DFT results

Compound  Space group  Case  Method  Remark  Result  expt.
C₁₁H₁₂ClF₃N₂O₂RuS  #2  -  r2SCAN+rVV10 shifted to the HSE06 gap  -  refractive index n (λ → ∞) 1.74; electronic part of the relative permittivity (ε_el) 3.01; refractive index at 589 nm 1.77; optical birefringence (λ → ∞) 0.125; birefringence value (Δn) at λ = 589 nm 0.140; Abbe number 31  -
Cu(SCN)2  P-1  -  HSE06  -  calculated band gap 2.3 eV  band gap 1.3 eV (triclinic chain structure, powder, diffuse reflectance)
O6 Rh1 Ru1 Ta1  #102  99Ru Mössbauer spectroscopy  r2SCAN  -  δ_IS (Ru, rel. to Ru metal) -0.31 mm/s; eQV_zz(Ru) 1.01 mm/s; V_zz(Ru) 13.0 ×10²¹ V/m²; η_Q(Ru) 0.21  -
NH₄Fe(SO₄)₂·2H₂O  #1  -  r2SCAN+U+rVV10  -  conduction-band effective mass 30.00 m₀  -
Zn2(PO4)F  C2/c  -  r2SCAN + SOC  -  r2SCAN band gap with spin-orbit coupling 4.09 eV  -
Fr1 S3 Si1  #9  -  r2SCAN+rVV10  -  nearest-neighbour bond length d(Si–S) 2.03 Å; minimum S–S interatomic distance 2.11 Å; nearest-neighbour bond length d(Fr–S) 3.51 Å  -
Cr3 Rh1 V4  #123  -  r2SCAN  -  3d orbital population per V atom (occupied states) 3.9; occupied V 3d band center relative to the Fermi level -1.91 eV; 3d orbital population per Cr atom (occupied states) 5.2; occupied Cr 3d band center relative to the Fermi level -1.84 eV; 4d orbital population per Rh atom (occupied states) 8.2; occupied Rh 4d band center relative to the Fermi level -3.94 eV  -
Bi1 Pd5 Se1  #123  -  r2SCAN  -  mean Bader charge on palladium atoms -0.10 e; mean Bader charge on bismuth atoms 0.65 e; mean Bader charge on selenium atoms -0.14 e  -
Al3 N3 Sc4 Y2  #15  -  r2SCAN  -  nearest-neighbour bond length d(Sc–N) 2.18 Å; nearest-neighbour bond length d(Y–N) 2.50 Å; minimum Al–Al interatomic distance 2.84 Å  -
Ba5SrO6  C2/m  -  r2SCAN  -  electron m* at 35° relative to the a–b plane normal 0.50 m₀; effective mass of electrons along the crystallographic b axis 0.51 m₀; electron m* at 35° relative to the a axis 0.56 m₀  -
Al1 Ru5 Si2 Zr2  #127  -  r2SCAN  -  modulus of the aluminum nuclear quadrupole coupling e²Qq/h 3.41 MHz; highest NQR transition frequency for Al 1.02 MHz; V_zz(Si) 0.63 ×10²¹ V/m²; η_Q(Si) 0.04  -
Cl6 Cr1 Rb1 Zn1  #149  -  r2SCAN+U+rVV10  -  conduction-band effective mass 14.00 m₀  -
Al1 Mn2  #63  -  r2SCAN  -  average Bader volume of Mn 14.8 Å^3; average Bader volume of Al 12.9 Å^3  -
Cs1 In1 P1  #12  -  r2SCAN+rVV10  -  V_zz(Cs) 7.23 ×10²¹ V/m²; η_Q(Cs) 0.45; modulus of the cesium nuclear quadrupole coupling e²Qq/h 0.599 MHz; highest NQR transition frequency for Cs 0.126 MHz; V_zz(In) 4.76 ×10²¹ V/m²; η_Q(In) 1  -
In2GeSe  I-42d  -  GW (G₀W₀@HSE06)  -  calculated minimum direct band gap 0.57 eV; Z factor at the valence band edge 0.74; spectral weight of the quasiparticle peak at the CBM 0.76; calculated band-gap energy (incl. SOC) 0.49 eV; calculated SOC-corrected minimum direct gap 0.49 eV  -
Nb1 Sb2 Si1 Ti4  #140  -  r2SCAN  -  volume 18 Å³ per atom  -
Zn(BH4)2  I4122  -  HSE06  -  calculated band gap 6.2 eV  -
Dy2Mo3O10(SeO3)2·H2O  P21/m  -  r2SCAN shifted to the HSE06 gap  -  n (λ = 589 nm, E at 4° to a) 2.06; refractive index at 589 nm for light polarized along b 2.17; refractive index at 589 nm nearly normal to the ab plane 2.20  -
Ni20 P13 Zr6  #174  -  r2SCAN  -  imaginary part of the interband dielectric function at 3 eV 13; imaginary part of the interband dielectric function at 5 eV 8.3  -
Cu2 Pd1 Zr2  #127  -  r2SCAN  -  4d orbital population per Zr atom (occupied states) 3.1; occupied Zr 4d band center relative to the Fermi level -2.22 eV; 4d orbital population per Pd atom (occupied states) 9.3; occupied Pd 4d band center relative to the Fermi level -3.19 eV; 3d orbital population per Cu atom (occupied states) 9.6; occupied Cu 3d band center relative to the Fermi level -3.83 eV  -
Rb2 S1 Te2 Tl2  #12  -  HSE06  -  calculated band-gap energy (incl. SOC) 0.00 eV  -
Ba1 I1 Lu1 O6  #149  -  r2SCAN shifted to the HSE06 gap  -  ordinary refractive index at 589 nm 1.83; refractive index n_c at 589 nm 1.77  -
Ti5 W1  #189  -  r2SCAN  -  average Bader volume of Ti 14.0 Å^3; average Bader volume of W 32.0 Å^3  -
Au2 Cu1 Ti2  #12  -  r2SCAN  -  net magnetic moment μ 0.0 μ_B/atom  -
Ti5Co4Ga  P4/mmm  -  r2SCAN  -  interband ε_2 averaged over 800–2500 nm 28  -
CsTlMoBr6  P-31c  -  r2SCAN+U+rVV10 shifted to the HSE06 gap  -  calculated absorption edge offset above E_g 0.39 eV; optical absorption edge at 10 μm⁻¹ (direct transitions only) 1.51 eV; absorption coefficient at 589 nm from direct transitions 3.2 per μm; photovoltaic efficiency limit of a 0.5 μm film from direct optical transitions 20.1 %  -
PmNpO4  P4/mbm  -  r2SCAN  -  effective mass of electrons in the (001) plane 3.2 m₀; electron m* (∥ c) 8.1 m₀  -
Pt2 W1  #71  -  r2SCAN  -  imaginary part of the interband dielectric function at 3 eV 31; imaginary part of the interband dielectric function at 5 eV 11  -
LiHo3Ge2O8F2  C2/c  -  HSE06  4f levels left out  calculated minimum direct band gap 6.18 eV  -
Cu2 Ni5 Pt2  #12  -  r2SCAN  -  V_zz(Cu) -0.94 ×10²¹ V/m²; η_Q(Cu) 0.67; modulus of the copper nuclear quadrupole coupling e²Qq/h 4.99 MHz; highest NQR transition frequency for Cu 2.67 MHz  -
C1 N4 O2 Rb1  #15  -  r2SCAN shifted to the HSE06 gap  -  refractive index n_c at 589 nm 1.56; refractive index at 589 nm for light polarized along b 1.93; refractive index at 589 nm normal to the bc plane 2.44  -
Ag6 Pd1 Y2  #12  -  r2SCAN  -  DOS(E_F) 0.38 per eV per atom  -